DFT results

Sr2TiSnO6 in I4/m; DFT (PBEsol); static dielectric constant ε0: 31
TlVO3 (thallium metavanadate) in R-3; DFT (PBEsol); static dielectric constant ε0: 8
Zn2SiGeN4 in P2_1; r2SCAN meta-GGA; static dielectric constant ε0: 9
In3Al2GaN6 in P31m; DFT-LDA (remark: doubtful); static dielectric constant ε0: 11
calcite CaCO3 in R-3c; PBE+U; static dielectric constant ε0: 9; vs experimental value: static permittivity = 8 (calcite, typical rounded value, at MHz to GHz)
LuBiAl2O6 in R3; DFT (PBE); static dielectric constant ε0: 31
KRbS3 in Cmc2_1; DFT (PBEsol); static dielectric constant ε0: 7
Ga2Al2P3As in Amm2; DFT (PBEsol); static dielectric constant ε0: 12
Al4PSb2As in Cm; DFT (PBE) (remark: doubtful); static dielectric constant ε0: 13
SrTiO3 (STO) in R3m; DFT (PBE); static dielectric constant ε0: 122; vs experimental value: SrTiO3 (Pm-3m): static permittivity = 290 (dielectric spectroscopy up to GHz)
Zn4SiGe3N8 in P1; r2SCAN meta-GGA; static dielectric constant ε0: 10
hexagonal antiperovskite Ba3NSb; DFT (PBE) (remark: doubtful); static dielectric constant ε0: 43
HfZrO4 (HZO) in I4_1/a; DFT (PBE); static dielectric constant ε0: 114; vs experimental value: Hf0.5Zr0.5O2 (alloy, Pca21): static permittivity = 33.66 (at 100 kHz, 12 nm ALD ferroelectric film between TiN electrodes, annealed at 500 °C, from butterfly-shaped voltage sweep, capacitance-voltage)
BaSrScTaO6 in F-43m; DFT (PBEsol); static dielectric constant ε0: 82
NbTaNa2O6 in R3; DFT (PBEsol); static dielectric constant ε0: 83
AlInO3 in R32; DFT (PBE); static dielectric constant ε0: 14
ZrTiO4 in I41/a; DFT (PBEsol); static dielectric constant ε0: 33; vs experimental value: ZrTiO4 (Pbcn): static permittivity = 40 (ceramic)
SnGeS2Se2 in C2; DFT (PBEsol); static dielectric constant ε0: 11
NbTaLi2O6 in R3; DFT (PBEsol); static dielectric constant ε0: 41
gamma-germanium nitride in Fd-3m; DFT (PBEsol); static dielectric constant ε0: 16; vs experimental value: Ge3N4 (phase not stated): static permittivity = 6.5 (film)
ScAlO3 in R3c; DFT (PBE); static dielectric constant ε0: 16
GaBP2 in P3m1; DFT (PBEsol) (remark: doubtful); static dielectric constant ε0: 11
InAl2Ga3N6 in P31m; DFT (PBEsol); static dielectric constant ε0: 10
HfZr2TiO8 in I-4; DFT (PBEsol); static dielectric constant ε0: 48
Al3GaSc2N6 in Cm; DFT (PBEsol); static dielectric constant ε0: 11
Mg2SeTe in P-6m2; DFT (PBE) (remark: doubtful); static dielectric constant ε0: 19
MgZn3O4 in Pm; DFT (PBEsol) (remark: doubtful); static dielectric constant ε0: 9
SnO2 (tin dioxide) in P3_221; DFT (PBEsol); static dielectric constant ε0: 8; vs experimental value: SnO2 (P42/mnm): static permittivity = 9 (ceramic)
K2NiF6 in Fm-3m; DFT (PBEsol); static dielectric constant ε0: 5
InAl3Sb4 in P-43m; DFT (PBE) (remark: doubtful); static dielectric constant ε0: 16
K4Se3S3 in P1; DFT (PBEsol) (remark: doubtful); static dielectric constant ε0: 9
rocksalt lithium chloride; r²SCAN+D3(BJ)-ATM; static dielectric constant ε0: 11; vs experimental value: static permittivity = 11.05 (static)